Q: What does r2SCAN give for BrCr2Se2 in Pnma?
A: The magnetic moment per atom is 1.40 μ_B/atom.

Task: estimate the r2SCAN result for AgF2 in C2/m (non-spin-polarized).
Answer: ΔEf -1.29 eV/atom
Experiment gives AgF2 (Pbca) a formation enthalpy of -360.1 kJ/mol (at 298 K, from a thermochemical table).

Task: estimate the r2SCAN result for ClCrCu6O8 in Fm-3m (remark: the magnetic order is undecided).
Answer: maximum on-site magnetic moment 2.07 μ_B, net magnetization 0.19 T, magnitude of the spin polarisation of the Fermi-level density of states 24 % and E(lowest non-FM order) − E(FM) -32 meV per magnetic atom

Task: estimate the HSE06 result for Br6Cs2HgSr in Fm-3m.
Answer: theoretical E_gap 3.18 eV

Task: estimate the r2SCAN result for Ge2MnNdNi in Cccm.
Answer: volume per atom 17.7 Å³/atom

Task: estimate the r2SCAN result for LaNaO4 in I41/a.
Answer: theoretical density 4.43 g cm⁻³ and crystal binding energy relative to isolated atoms 4.64 eV/atom

Task: estimate the r²SCAN+rVV10 result for cubic Li2S.
Answer: volume per atom 15.2 Å³/atom
When it is measured, the volume is 15.62 Å³/atom (diffraction).

Q: What does r2SCAN give for FeGa in P4/mmm?
A: The maximum on-site magnetic moment is 2.60 μ_B, the net magnetization is 0.00 T, the magnitude of the spin polarisation of the Fermi-level density of states is 0.0 % and the E(lowest non-FM order) − E(FM) is -158.4 meV per magnetic atom.

Task: estimate the r²SCAN+D4 result for Y6Bi2Se5S7 in Pm.
Answer: r2SCAN full-QHA average linear CTE at room temperature 9.6 10⁻⁶/K and magnitude of negative relative to positive mode contributions to the thermal expansion coefficient at room temperature (r2SCAN) 4 %

Q: What does r2SCAN give for Mn6O7 in P-1?
A: The ΔEf is -1.94 eV/atom.

Task: estimate the r²SCAN+rVV10 result for ordered Ge0.5Si0.5HCl3 in Cm.
Answer: ΔEf -1.00 eV/atom

Task: estimate the G0W0 from HSE06 result for Ca2K4Sb2Te in I4/mmm (start: HSE06).
Answer: lowest direct QP gap from one-shot GW starting from HSE06 2.93 eV and smallest vertical gap relative to the band gap Eg, both from HSE06-based G₀W₀ 0.12 eV

Task: estimate the r2SCAN result for Li3LuSb2 in P-3m1.
Answer: theoretical E_gap 0.05 eV

Task: estimate the r2SCAN result for Fe3RuSi4 in Im-3m.
Answer: magnetic moment per atom 0.00 μ_B/atom

Q: What does r2SCAN give for half-Heusler MnPtSn in F-43m?
A: The theoretical density is 10.25 g cm⁻³ and the crystal binding energy relative to isolated atoms is 4.61 eV/atom.

Q: What does PBE give for BaRhSi in P4/nmm?
A: The volume per atom is 28.3 Å³/atom.